CuPt₂RhO₆ [Cmmm, orthorhombic] by r2SCAN+U => cell volume per atom 11 A^3/atom
C₉H₆AuClN₃PS₃ [P1̄, triclinic] by r2SCAN+rVV10 => cell volume per atom 14 A^3/atom [measured: volume 14.09 Å³/atom (100 K, diffraction)]
La2Si3O9 [C2/m] by DFT-r2SCAN => cell volume per atom 11 A^3/atom
HfZrBiP [P-6m2] by DFT-r2SCAN => cell volume per atom 22 A^3/atom
Ba₂Au [Pbca, orthorhombic] by DFT-r2SCAN => cell volume per atom 44 A^3/atom
PrEuCuS₃ [Pnma, orthorhombic] by DFT-r2SCAN => cell volume per atom 22 A^3/atom
Zn₂(SO₃)(SO₄) [P1̄, triclinic] by DFT-r2SCAN => cell volume per atom 12 A^3/atom
Ca3Y2ScTe6 [C2/m] by r2SCAN+rVV10 => cell volume per atom 29 A^3/atom
Ra₃Mg₂As₄ [C2/m, monoclinic] by r2SCAN+rVV10 => cell volume per atom 31 A^3/atom
Sr₂NAt [R3̄m, rhombohedral] by r2SCAN+rVV10 => cell volume per atom 28 A^3/atom
Ce₈CN₃Cl₄ [R3̄m, rhombohedral] by DFT-r2SCAN => cell volume per atom 21 A^3/atom
TiNi₄As₂ [P4₂/mnm, tetragonal] by DFT-r2SCAN => cell volume per atom 13 A^3/atom